Simulation summary

In experiments on NbAs2 (C2/m), the volume is 18.01 Å³/atom (295 K, diffraction). With PBE+D3(BJ), we obtain for NbAs2 [No. 139] a volume per atom of 16.2 A^3/atom.
Calculations on Zr2Co3Ge [No. 194] with GGA-PBE yield a magnetic moment per atom of 0.00 μ_B/atom.
Calculations on Ca3CdF8 [Pm-3m] with GGA-PBE yield a ΔEf of -3.49 eV atom⁻¹.
With GGA-PBEsol, we obtain for Ru4RhCoAl6 [No. 99] an electronic density of states near the Fermi level (within about 0.4 eV) of 0.552 states/eV per atom.
Calculations on SnSi3 [No. 166] with r²SCAN yield a volume per atom of 24.8 A^3/atom.
With GGA-PBEsol, we obtain for AuAg2Sn3 [No. 42] a ΔEf of -0.01 eV atom⁻¹.
With LDA, we obtain for Si3GeSn2 [Imm2] (remark: without LO-TO splitting) a highest Γ-point phonon frequency of 444 1/cm.
As measured, IrAl (B2, Pm-3m) at ambient pressure has a = 2.977 Å. As measured, IrAl (Pm-3m) at ambient pressure has a density of 13.709 g/cm³ (X-ray). Calculations on B2 IrAl [Pm-3m] (at 1.5 GPa) with r²SCAN yield an a of 2.988 Å, a density ρ of 13.64 g/cm³, a mean NN distance of 2.588 Å, a shortest Al nearest-neighbour distance of 2.588 Å, a first-shell Al bond distance (max.) of 2.588 Å and a ΔV/V0 of -0.576 %.
Calculations on Co8SiN [P-42m] with GGA-PBEsol yield a ΔEf of 0.28 eV atom⁻¹.
Calculations on SrSbSe2F [No. 129] ((001) biaxial strain, ε = +1.2%) with SevenNet-l3i5+D3(BJ) (machine-learned potential) yield an energy difference ΔE with respect to the unstrained lattice of 2.401 meV per atom and an average of the two in-plane principal stresses (tension taken as positive) of 1.328 GPa.
When PbHfO3 (Pbam) is measured, the volume is 13.97 Å³/atom (diffraction). Calculations on PbHfO3 [P4mm] with WC yield a volume per atom of 14.2 A^3/atom.
Calculations on SrCuOS [No. 6] (-2% uniaxial strain parallel to [100]) with LDA yield a first-shell S bond distance (max.) of 2.571 Å and a ⟨ε⊥⟩ of 0.785 %.
When Sb2Se3 (phase not stated) is measured, the band gap is 1.2 eV (direct, approximate). With r2SCAN+rVV10, we obtain for Sb2Se3 [No. 12] a calculated bandgap energy of 0.72 eV.
With GGA-PBE, we obtain for YMnSi [No. 129] a magnetic moment per atom of 0.63 μ_B/atom.
With r²SCAN, we obtain for LuYAl2O6 [No. 155] (remark: doubtful: it includes the strain energy of another functional's geometry) a ΔEf of -3.56 eV atom⁻¹.
Calculations on Hf2ZrTi2N5 [I4/mmm] with GGA-PBEsol yield an electronic density of states near the Fermi level (within about 0.2 eV) of 0.393 states/eV per atom.